1. MgCoSi2 (Cmcm), (010) surface: DFT (r2SCAN) adsorption energy of the undissociated NH3 molecule with the r²SCAN meta-GGA -1.16 eV
2. Cu2CdSiTeSe3 (Cm), neutral Se vacancy, Se-rich: r2SCAN+rVV10 formation energy E_f 2.5 eV
3. Co1 Ge1 La1 (P4/nmm): DFT (r2SCAN) average vacancy-set energy 1.52 eV
4. N1 Ti3 V1 (P2/m): DFT (r2SCAN) shear modulus G 91 GPa, Young modulus 226 GPa
5. KHC5O4S2 (P21/c): DFT (r2SCAN) shear modulus G 6 GPa, Young modulus 16 GPa
6. Ho3 O6 Sc1 (R-3): hybrid DFT (HSE06) (remark: without spin-orbit coupling) HSE06 conduction-band complexity factor 1, HSE06 electron effective mass along the lightest direction 0.45 m_0, maximum eigenvalue of the electron effective mass tensor at the HSE06 level 0.51 m_0, minimum vertical separation between the two lowest conduction bands near the CBM (HSE06) 0.46 eV, assured electron Fermi-surface complexity factor Nv*K* at the HSE06 level 1, assured HSE06 electron DOS effective mass 0.48 m_0
7. monoclinic ZnWO4, (010) surface: r2SCAN+U+rVV10 surface energy σ 0.7 J/m²
8. Bi1 In4 Te2 (I41/amd): r2SCAN+rVV10 Wulff shape elongation 1, flatness of the equilibrium crystal habit 1.05, weighted surface energy of the Wulff shape 0.358 J/m², energy of formation for a particle 5 nanometres in size -0.050 eV/atom, Wulff crystal sphericity 0.98
9. Ag1 Ge3 Te4 (Pm): DFT (r2SCAN) (remark: with spin-orbit coupling) energy relative to competing phases 51 meV atom⁻¹
10. Ga1 Rh7 (Fm-3m): DFT (r2SCAN) mean atomic volume 14 Å3/atom
11. Ba4 O6 Zr1 (R-3c): DFT (r2SCAN) magnetic moment per atom 0.0 μB/atom
12. Fe5 Ga1 (Cmmm), O_i center: DFT (r2SCAN) binding energy Eb of one inserted O atom 1.22 eV, effective volume of one added oxygen atom 10.8 Å^3, difference in total cell magnetic moment (with minus without one interstitial O atom) 0.89 Bohr magnetons
13. Co7 In1 N2 (Fm-3m), V_N⁰ center: DFT (r2SCAN) total magnetic moment change ΔM upon vacancy formation -0.17 Bohr magnetons
14. Hf24PbSi15 (Imm2): DFT (r2SCAN) shear modulus G 100 GPa, Young modulus 244 GPa
15. Os1 Re1 Ti2 (Fm-3m), (311) surface: r2SCAN+rVV10 E_vac − EF 4.0 eV
16. wolframite-type MnMoO4 (P2/c), element: Mn: PBEsol+U+V mean U_LR 7.50 eV, mean linear-response V (metal–ligand) 1.17 eV, d-orbital contribution to the valence band maximum from PBEsol+U+V 23 %
17. B4 Lu1 (P4/mbm), (201) surface: r2SCAN+rVV10 E_vac − EF 4.0 eV
18. Cd1 Cu2 Ge1 Se3 Te1 (Cm): hybrid DFT (HSE06) mean atomic volume 25 Å3/atom
19. Cs3GeTe3 (C2/c), (111) surface: r2SCAN+rVV10 surface energy σ 0.3 J/m²
20. ZrTiAs (I4/mmm), interstitial O: DFT (r2SCAN) (remark: in a cell of 24 atoms) binding energy Eb of one inserted O atom 4.27 eV, effective volume of one added oxygen atom 5.8 Å^3
21. Ba7 Ni1 O32 W8 (P1): B3LYP calculated energy gap 4.3 eV
22. Ba16 O40 Se1 Te7 (P-1): r2SCANh calculated energy gap 4.0 eV
23. Cu3 Mg2 Pt1 (R-3m): DFT (r2SCAN) compression modulus 124 GPa
24. Fe8 Tc1 (Fmmm), (117) surface: DFT (r2SCAN) E_vac − EF 4.7 eV
25. Sr2Ca2P2O (I4/mmm), (001) surface: r2SCAN+rVV10 ionization energy 3.0 eV
26. O28 Sb1 Sc8 Si7 (Cm): DFT-PBEsol (remark: the magnetic order is undecided) maximum on-site magnetic moment 0.18 Bohr magnetons, saturation magnetisation μ_0M_s 0.02 T, energy of the lowest non-ferromagnetic order relative to the ferromagnetic state 0.0 meV per magnetic atom
27. CrB-type NbB, without spin polarization: DFT (r2SCAN) mean atomic volume 11 Å3/atom; vs observed: NbB (Cmcm): volume 11.39 Å³/atom (diffraction)
28. Cd3 Hg1 Te4 (P-4m2): r2SCAN+rVV10 contribution of {001} to the surface area of the equilibrium crystal shape (ECS) 29.7 %
29. MnW12Mo11O48 (Cmmm): r2SCAN+U (remark: the magnetic order is undecided) maximum on-site magnetic moment 4.17 Bohr magnetons, saturation magnetisation μ_0M_s 0.54 T, spin polarization ratio at the Fermi energy (absolute value) 100 %, energy of the lowest non-ferromagnetic order relative to the ferromagnetic state -1 meV per magnetic atom
30. Ag4 Se8 Sn3 (P4132): r2SCAN+rVV10 calculated energy gap 0.0 eV
31. Au1 La2 (Pnma): DFT (r2SCAN) hydrogen adsorption energy calculated with the r²SCAN functional -1.053 eV, ΔE_CO* (r2SCAN) -3.02 eV
32. Bi4 Ce2 Zn1 (P-4m2): r2SCAN+rVV10 mean atomic volume 30 Å3/atom